Formula & Space group & System & Method & Remark & Result & observed \\
\hline
Sc4InAl3N8 & R3m & - & DFT (r2SCAN) & - & lowest zone-centre optic mode frequency (negative when imaginary) 76.22 cm^-1; isotropic average of the lattice thermal conductivity tensor at 300 K 9.278 W/(m K); lattice contribution to the thermal conductivity normal to the c axis at 300 K 9.953 W/(m K); κ$_{l}$,avg (300 K, no isotope scattering) 9.281 W/(m K) & - \\
triclinic ordered TcAs$_{1.5}$P$_{2.5}$ & No. 1 & - & hybrid DFT (HSE06) & - & average volume per atom 16.9 Å3/atom & - \\
CaTi2O4-type Al$_{2}$MgO$_{4}$ & - & - & DFT (r2SCAN) & - & average volume per atom 8.5 Å3/atom & Al2MgO4 (Fd-3m): volume 9.45 Å³/atom (diffraction) \\
cubic CaGeO$_{3}$ perovskite & - & - & HSE06+BSE & - & n$_{BSE}$(589 nm) 2.006 & - \\
tetragonal CoFeSrSi$_{2}$ & No. 119 & - & hybrid DFT (HSE06) & - & density of states within about 0.2 eV of the Fermi energy 0.292 states/eV per atom; G$_{H}$ 74.21 GPa; E$_{VRH}$ 170.1 GPa; c$_{11}$ 270.3 GPa; c$_{12}$ 32.43 GPa; c$_{13}$ 32.16 GPa & - \\
HfNbSi2O7 & C2 & - & CHGNet 0.3.0 (machine-learned potential) & doubtful: it relaxed to a cell whose proportions differ from the given one's by over 8% & B$_{0}$ 117 GPa & - \\
B2NP & P-4m2 & - & hybrid DFT (HSE06) & - & lowest zone-centre optic mode frequency (negative when imaginary) 433.3 cm^-1 & - \\
orthorhombic PbCsBr$_{3}$ & No. 63 & - & DFT (r2SCAN) & - & d$_{max}$ from Br to its first coordination shell 3.066 Å & - \\
tetragonal Al$_{2}$Pt$_{4}$TiSc & No. 123 & - & DFT (PBEsol) & - & calculated electronic band gap 0.00 eV & - \\
monoclinic Nb$_{4}$Ti$_{2}$N$_{3}$ & No. 8 & - & DFT (r2SCAN) & - & ρ(300 K) 35.0 micro-ohm cm & - \\
tetragonal SnPt$_{4}$ & No. 87 & - & LAK & - & density of states within about 0.2 eV of the Fermi energy 0.735 states/eV per atom & - \\
cubic MoNb$_{3}$ & No. 225 & - & PET-MAD-S 1.6 (machine-learned potential) & - & B$_{0}$ 126 GPa & Nb0.75Mo0.25 (alloy, Im-3m): bulk modulus 188.8 GPa (298 K, ultrasonic pulse superposition) \\
tetragonal Al$_{2}$Rh$_{3}$Mo & No. 123 & - & HSE12s & - & density of states within about 0.2 eV of the Fermi energy 0.204 states/eV per atom & - \\
orthorhombic SnLa & No. 63 & - & DFT (PBEsol) & - & density of states within about 0.2 eV of the Fermi energy 0.828 states/eV per atom; average band velocity magnitude at E$_{F}$ 3.244 10⁵ m/s; free-carrier plasma energy averaged over all directions 2.871 eV; orientation-averaged ρλ product 22.15 10⁻¹⁶ Ω m² & - \\
Hf2ZnN & R-3m & - & hybrid DFT (HSE06) & - & lowest zone-centre optic mode frequency (negative when imaginary) 117.1 cm^-1 & - \\
HfGeS2 & R-3m & - & PET-OMat-S (machine-learned potential) & without LO-TO splitting & maximum zone-center phonon frequency (no LO-TO splitting) 347 cm^-1 & - \\
AgCuGa & P-6m2 & - & r2SCAN+D3(BJ) & - & formation energy per atom 0.02 eV per atom & - \\
Co4N & Pm-3m & +2% uniaxial strain along [111], other dimensions held & PBEsol+DMFT & - & highest long-lived on-site d-electron moment in the paramagnetic (PM) phase 1.747 Bohr magnetons; instantaneous d-shell moment (maximum over sites) 1.928 Bohr magnetons & - \\
CsTaO3 & R-3 & - & DFT (PBEsol) & - & c$_{33}$ 33.85 GPa; c$_{44}$ 22.61 GPa; isotropic Poisson ratio (VRH) 0.268; longitudinal wave velocity of the polycrystalline aggregate 3.728 km s⁻¹; transverse sound velocity v$_{t}$ of the polycrystalline aggregate 2.099 km s⁻¹; elastic Debye temperature θ$_{D}$ 267.0 K & - \\
tetragonal CuSrO$_{2}$ & - & - & DFT (r2SCAN) & - & lattice parameter a 3.905 Å; cell parameter along the c axis 3.450 Å; ρ 5.780 g/cc; mean nearest-neighbor separation 2.116 Å; minimum distance from Sr to its nearest neighbors 2.605 Å; d$_{max}$ from Sr to its first coordination shell 2.605 Å & a = 3.926, c = 3.432 Å (powder); CuSrO2 (Cmcm): density 5.32 g/cm³ (single crystal, X-ray density) \\
VTiSiC3 & P3m1 & at 1.5 GPa & DFT (PBEsol) & - & average volume per atom 11.3 Å3/atom & - \\
hexagonal Al$_{2}$MgB$_{6}$ & No. 191 & - & hybrid DFT (HSE06) & - & B$_{0}$ 190 GPa & - \\
tetragonal ordered In$_{0.75}$Al$_{0.25}$P & No. 121 & - & DFT (LDA) & - & calculated electronic band gap 1.20 eV & In0.75Al0.25P (alloy, P63mc): band gap 2.05 eV (nanostructure, 300 K, cathodoluminescence) \\
h-BN & - & +1.5% shear strain between [11-20] and [1-100] & HSE06+BSE & - & binding energy of the lowest zero-momentum exciton 0.840 eV; E$_{opt}$ (first bright exciton) 5.190 eV; n$_{BSE}$(589 nm) 2.188 & unstrained BN (3-coordinated, P63/mmc): refractive index 1.952 (at 589 nm, mean over crystal directions); unstrained BN (hexagonal, P63/mmc): exciton binding energy 130 meV, or 0.13 eV \\